Q: What does PET-OMAD-S (machine-learned potential) give for TiAl$_{3}$ (Fmmm)?
A: The cell volume per atom is 15.6 Å3/atom.

In the lab, unstrained PbSe (Fm-3m) shows a volume of 28.71 Å³/atom (diffraction).
Q: What does PBE give for B1 PbSe (+2.4% uniaxial strain along [001])?
A: The cell volume per atom is 30.5 Å3/atom.

Experiment gives RbBr (Fm-3m) a volume of 40.65 Å³/atom (diffraction).
Task: estimate the LDA result for rock-salt RbBr (Fm-3m).
Answer: cell volume per atom 37.0 Å3/atom

As measured, SrAg2Sn2 (I4/mmm) has a volume of 25.58 Å³/atom (diffraction).
Q: What does PET-OMAD-S (machine-learned potential) give for SrAg$_{2}$Sn$_{2}$ (I4/mmm)?
A: The cell volume per atom is 24.8 Å3/atom.

In experiments on ZnTe (F-43m), the volume is 28.22 Å³/atom (diffraction).
Task: estimate the LDA result for zinc-blende ZnTe.
Answer: cell volume per atom 27.0 Å3/atom

Measurements on Rh (Fm-3m) find a volume of 13.75 Å³/atom (diffraction).
Q: What does PBEsol give for face-centered cubic Rh?
A: The cell volume per atom is 13.5 Å3/atom.

Task: estimate the LDA result for TaVSi (P3m1).
Answer: cell volume per atom 15.2 Å3/atom

As measured, unstrained MgCO3 (R-3c) has a volume of 9.31 Å³/atom (297 K, diffraction).
Task: estimate the PBE+D4 result for magnesite (MgCO$_{3}$) (R$\bar{3}$c) (+1% biaxial strain in the (0001) plane).
Answer: cell volume per atom 9.8 Å3/atom

When Re (P63/mmc) is measured, the volume is 14.71 Å³/atom (diffraction).
Task: estimate the EAM (force field) result for hcp Re (P63/mmc).
Answer: cell volume per atom 14.7 Å3/atom

Task: estimate the PET-OMat-S (machine-learned potential) result for AuZnAs (F$\bar{4}$3m).
Answer: cell volume per atom 20.1 Å3/atom

In experiments on TiB2 (P6/mmm), the volume is 8.55 Å³/atom (diffraction).
Q: What does PBE give for AlB2-type TiB2 (P6/mmm)?
A: The cell volume per atom is 8.6 Å3/atom.

Experiment gives BeO (P63mc) a volume of 6.90 Å³/atom (diffraction).
Q: What does r2SCAN give for wurtzite BeO (P6$_{3}$mc)?
A: The cell volume per atom is 6.9 Å3/atom.

Q: What does RPBE give for Ta3VC2 (P3m1)?
A: The cell volume per atom is 13.5 Å3/atom.

Task: estimate the r2SCAN result for γ-TiAl (-3% biaxial strain in the (001) plane).
Answer: cell volume per atom 15.6 Å3/atom

In the lab, Li2AgGe (R-3m) shows a volume of 15.20 Å³/atom (150 K, diffraction).
Q: What does PET-OMAD-S (machine-learned potential) give for Li$_{2}$AgGe (F$\bar{4}$3m)?
A: The cell volume per atom is 14.7 Å3/atom.

Q: What does PBEsol give for Nb$_{2}$AsC MAX phase?
A: The cell volume per atom is 14.0 Å3/atom.

Q: What does PET-OMAD-S (machine-learned potential) give for BaLi$_{3}$ (Fm$\bar{3}$m)?
A: The cell volume per atom is 31.8 Å3/atom.

Experiment gives Ba2N (R-3m) a volume of 35.03 Å³/atom (293 K, diffraction).
Q: What does r²SCAN+rVV10 give for Ba$_{2}$N (R$\bar{3}$m)?
A: The cell volume per atom is 34.7 Å3/atom.

Q: What does GFN1-xTB (tight binding) give for In3GaN4 (R-3m)?
A: The cell volume per atom is 13.4 Å3/atom.

Experimentally, CdS (F-43m) has a volume of 24.81 Å³/atom (diffraction).
Task: estimate the LDA result for zinc-blende CdS (F-43m).
Answer: cell volume per atom 24.4 Å3/atom

Experiment gives unstrained Ti (P63/mmc) a volume of 17.66 Å³/atom (diffraction).
Task: estimate the GFN1-xTB (tight binding) result for Ti (P6/mmm) (+1% uniaxial strain along [1-100]).
Answer: cell volume per atom 18.3 Å3/atom

Measurements on unstrained Ca (Fm-3m) find a volume of 43.63 Å³/atom (299 K, diffraction).
Task: estimate the r2SCAN result for alpha-Ca (+2% biaxial strain in the (111) plane).
Answer: cell volume per atom 44.5 Å3/atom

Q: What does CHGNet 0.3.0 (machine-learned potential) give for zinc-blende SiGe (F-43m) (-1.5% biaxial strain in the (001) plane)?
A: The cell volume per atom is 22.0 Å3/atom.

Experimentally, Li2S (Fm-3m) has a volume of 15.62 Å³/atom (diffraction).
Q: What does PBEsol give for antifluorite Li$_{2}$S (Fm$\bar{3}$m)?
A: The cell volume per atom is 15.1 Å3/atom.

In experiments on unstrained V (Im-3m), the volume is 13.85 Å³/atom (300 K, diffraction).
Task: estimate the PET-OMat-S (machine-learned potential) result for V (Im-3m) (+1.5% uniaxial strain along [001]).
Answer: cell volume per atom 13.5 Å3/atom

Task: estimate the SevenNet-l3i5 (machine-learned potential) result for GaBP$_{2}$ (P$\bar{4}$m2) (+1% biaxial strain in the (001) plane).
Answer: cell volume per atom 15.2 Å3/atom

As measured, OsB2 (Pmmn) has a volume of 9.14 Å³/atom (diffraction).
Task: estimate the PET-OMAD-S (machine-learned potential) result for OsB2 (P63/mmc).
Answer: cell volume per atom 8.9 Å3/atom

In the lab, Ga3Ni2 (P-3m1) shows a volume of 13.89 Å³/atom (diffraction).
Task: estimate the LDA result for Ga$_{3}$Ni$_{2}$ (P$\bar{3}$m1).
Answer: cell volume per atom 13.1 Å3/atom

In experiments on Ge (Fd-3m), the volume is 22.64 Å³/atom (298 K, diffraction).
Task: estimate the PBE result for diamond-cubic Ge (Fd-3m).
Answer: cell volume per atom 24.0 Å3/atom

Task: estimate the PET-MAD-S 1.6 (machine-learned potential) result for V2AlC MAX phase (P63/mmc).
Answer: cell volume per atom 11.8 Å3/atom

As measured, W (Im-3m) has a volume of 15.85 Å³/atom (298 K, diffraction).
Task: estimate the r2SCAN result for body-centered cubic W.
Answer: cell volume per atom 16.0 Å3/atom

Q: What does r2SCAN give for TiLi$_{2}$Al (Fm$\bar{3}$m)?
A: The cell volume per atom is 14.7 Å3/atom.